crystal; symmetry; system; experimental value; method; remark; result
trigonal GaInTe2; P3m1, No. 156; -1.2% biaxial strain in the (0001) plane; -; HSE06+D3(BJ); -; calculated VBM–CBM gap 0.8 eV
trigonal YSr2S3; P-3m1, No. 164; -; -; DFT-PBEsol; -; cell volume per atom 24 Å³ per atom
orthorhombic SnZnPbTe3; Imm2, No. 44; on the lattice of PbCdSnTe3; -; HSEsol; -; DOS near E_F (about ±0.2 eV) 0.078 states/eV per atom
cubic HfGe; Fm-3m, No. 225; -; HfGe (Pnma): resistivity 160 μΩ cm (polycrystal, 293 K, four-probe); DFT-PBEsol; doubtful: two programs disagree under PBEsol; bulk resistivity at room temperature 33 μΩ·cm
rhombohedral TaAg3SSe3; R3m, No. 160; -; -; DFT-PBEsol; -; "long-wavelength index of refraction (isotropic average) 2.369; optical birefringence (extraordinary minus ordinary) 0.029"
orthorhombic Zn2CdMgTe4; Amm2, No. 38; -; -; SCAN+rVV10; -; calculated VBM–CBM gap 1.5 eV
orthorhombic ScLuN2; Cmmm, No. 65; -; -; PET-OMAD-S (machine-learned potential); -; heat of formation -1.8 eV atom⁻¹
hexagonal Mn3Ir3CrV; P-6m2, No. 187; +1% uniaxial strain along [11-20]; -; SevenNet-l3i5 (machine-learned potential); without LO-TO splitting; highest-frequency Γ mode without LO–TO splitting 321 cm^-1
orthorhombic FeMn2Si3; Cmmm, No. 65; -; -; DFT-r2SCAN; -; net magnetization 0.9 Bohr magnetons per atom
trigonal NbHfWO6; P312, No. 149; -; -; DFT-PBEsol; doubtful: the cells may be in different spin or electronic states, so their differences needn't come from the stated change; mean nearest-neighbour distance 2.006 Å
tetragonal AuCsH3; I4/mmm, No. 139; -; -; BLYP; -; directional harmonic mean hole mass ⟨1/m_h*⟩⁻¹ 0.822 m0
Ag2Ga2GeO6; C2/m; -; -; DFT-PBEsol; -; calculated lowest direct bandgap 0.993 eV
rhombohedral Zn4Hg2S5Se; R3m, No. 160; -; -; DFT (LDA); -; electron effective mass 0.08 m0
MoSSe; Cm; +2.25% biaxial strain in the (100) plane, other dimensions held; MoSSe (P3m1): band gap 1.96 eV (film, 1 layer, 13 K, scanning tunnelling spectroscopy); GW (G0W0@r²SCAN); -; calculated VBM–CBM gap 1.1 eV
orthorhombic ZnCaSrAs2; Cmc2_1, No. 36; -; -; r²SCAN+D3(BJ)-ATM; -; cell volume per atom 25 Å³ per atom
monoclinic NaKTeBr4Cl2; C2, No. 5; -; -; DFT-HSE06; -; "length of lattice vector a 7.227 Å; unit cell dimension b 12.67 Å; unit-cell parameter c 7.072 Å; crystallographic density D_x 2.977 g/cm³; mean nearest-neighbour distance 2.723 Å; β (conventional cell) 91.50 degrees"
orthorhombic ZrHgCu2Se2Te2; Fmm2, No. 42; -1% biaxial strain in the (100) plane; -; DFT-PBEsol; -; "strain energy 1.318 meV/atom; average in-plane normal stress (+ tensile, − compressive) -0.798 GPa"
Mn5Si; Cmmm; at 4 GPa; -; DFT-PBEsol; -; cell volume per atom 10 Å³ per atom
tetragonal AlZnPdRh; P4mm, No. 99; -1.5% uniaxial strain along [110]; -; MS2; -; "DOS near E_F (about ±0.2 eV) 0.332 states/eV per atom; average electron speed at the Fermi level 5.576 10⁵ m/s"
orthorhombic Rb2K2Cs4Se3S; Fmm2, No. 42; -; -; DFT-r2SCAN; -; electron effective mass 0.35 m0
tetragonal BiAuOSe; P4/nmm, No. 129; -; -; rVV10; -; cell volume per atom 20 Å³ per atom
tetragonal AlGa2NP2; I-4m2, No. 119; -3.6% biaxial strain in the (001) plane; -; rSCAN; -; cell volume per atom 17 Å³ per atom
A15 Fe; -; +1.2% biaxial strain in the (001) plane; unstrained Fe (γ, Fm-3m): ordered moment 0.7 μB (for Fe, neutron diffraction); PBEsol+SOC; doubtful: the result may owe much to the strain of another method's geometry; highest spin moment of any atom 2.403 μB
BaSrSn2N4; I-4; +1% uniaxial strain along [110], other dimensions held; -; TASK; -; calculated VBM–CBM gap 2.3 eV
tetragonal NbLaBa2O6; I4/m, No. 87; -; NbLaBa2O6 (C2/m): volume 16.10 Å³/atom (diffraction); DFT-r2SCAN; -; cell volume per atom 16 Å³ per atom
CsCa4As3; P4/mmm; -; -; PET-OMAD-S (machine-learned potential); -; "elastic tensor component C11 55.09 GPa; elastic tensor component C12 12.88 GPa; elastic tensor component C13 10.42 GPa; elastic tensor component C33 35.82 GPa; elastic tensor component C44 0.13 GPa"
orthorhombic RuCuNiPt; Pmmm, No. 47; -; -; WC; -; DOS near E_F (about ±0.4 eV) 1.511 states/eV per atom
rhombohedral Al4N3As; R-3m, No. 166; -; -; DFT-PBEsol; without LO-TO splitting; highest-frequency Γ mode without LO–TO splitting 752 cm^-1
tetragonal Cu8Ru; I4/mmm, No. 139; at 9 GPa; -; DFT-r2SCAN; -; "length of lattice vector a 7.538 Å; unit-cell parameter c 3.559 Å; crystallographic density D_x 10.01 g/cm³; mean nearest-neighbour distance 2.477 Å; shortest Ru nearest-neighbour distance 2.533 Å; maximum first-shell bond length around ruthenium 2.538 Å"
orthorhombic RuSi; Pnma, No. 62; on the lattice of PtSi; -; DFT-PBEsol; -; DOS near E_F (about ±0.2 eV) 0.923 states/eV per atom
orthorhombic TaLu3O7; C222_1, No. 20; on the lattice of La3TaO7; -; DFT-PBEsol; without LO-TO splitting; highest-frequency Γ mode without LO–TO splitting 773 cm^-1
tetragonal Ga5P4Sb; I-4m2, No. 119; -; -; PET-OMat-S (machine-learned potential); -; heat of formation -0.3 eV atom⁻¹